As measured, unstrained Te (P3221) has a highest zone-centre phonon of 141 cm⁻¹ (Raman at room temperature). With PET-OMat-S+D3(BJ) (machine-learned potential), we obtain for trigonal Te (P3221) (-2.25% biaxial strain in the (0001) plane) (remark: without LO-TO splitting) a maximum zone-center phonon frequency (no LO-TO splitting) of 134 cm⁻¹.

Calculations on Au1 B2 Co1 Er1 (I-4m2) (in the unit cell of ErCoCuB2) with PBEsol yield a magnetic moment of 0.54 μB/atom.

Calculations on AlAg (R-3m) (on the lattice of AlCu) with MS2 yield an electronic density of states near the Fermi level (within about 0.2 eV) of 0.315 states/eV per atom.

With PBEsol, we obtain for Ag2 Ba1 Se4 Ti1 (I222) (under biaxial strain of +2% in the (001) plane) a unit-cell edge length a of 6.746 angstrom, a length of lattice vector b of 7.638 angstrom, a c lattice constant of 8.238 angstrom, a ρ_calc of 5.609 g/cc, an average nearest-neighbor distance of 2.559 angstrom and a shortest center-to-vertex distance in the Se coordination polyhedron of 2.406 angstrom.

Calculations on Ba1 Cs1 I3 (Pm-3m) with PBE+D3 (remark: doubtful) yield a hole eff. mass (directional harmonic avg.) of 1.531 m_0.

Calculations on NbWMo6 (Pmmm) (+1.2% uniaxial strain along [100]) with PBE yield a d_max from W to its first coordination shell of 2.762 angstrom and a mean transverse normal strain of -0.294 %.

Calculations on Hf1 Mo2 N4 Zr1 (P-6m2) (under biaxial strain of +1% in the (0001) plane) with PET-OMat-S (machine-learned potential) yield an E(ε) − E(0) of 3.828 meV atom⁻¹ and a mean biaxial stress (tension positive) of 5.476 GPa.

With PET-OMAD-S (machine-learned potential), we obtain for Ge5 Si1 Sn2 (R3m) a formation enthalpy of 0.07 eV atom⁻¹.

With r2SCAN+rVV10, we obtain for Pt3 Se8 Ta1 (P2/m) (remark: doubtful: it includes the strain energy of another functional's geometry) a formation enthalpy of -0.49 eV atom⁻¹.

Calculations on ilmenite-type MgGeO3 (R-3) with PBEsol yield an effective mass of electrons of 0.33 m_0.

Calculations on Cu4 Ga4 Ni1 Pt1 (P4mm) with PBEsol yield a formation enthalpy of -0.15 eV atom⁻¹.

In the lab, Na9 Sn4 (Cmcm) shows a volume of 28.99 Å³/atom (diffraction). With PBEsol, we obtain for Na9 Sn4 (Cmcm) a cell volume per atom of 27.8 Å3/atom.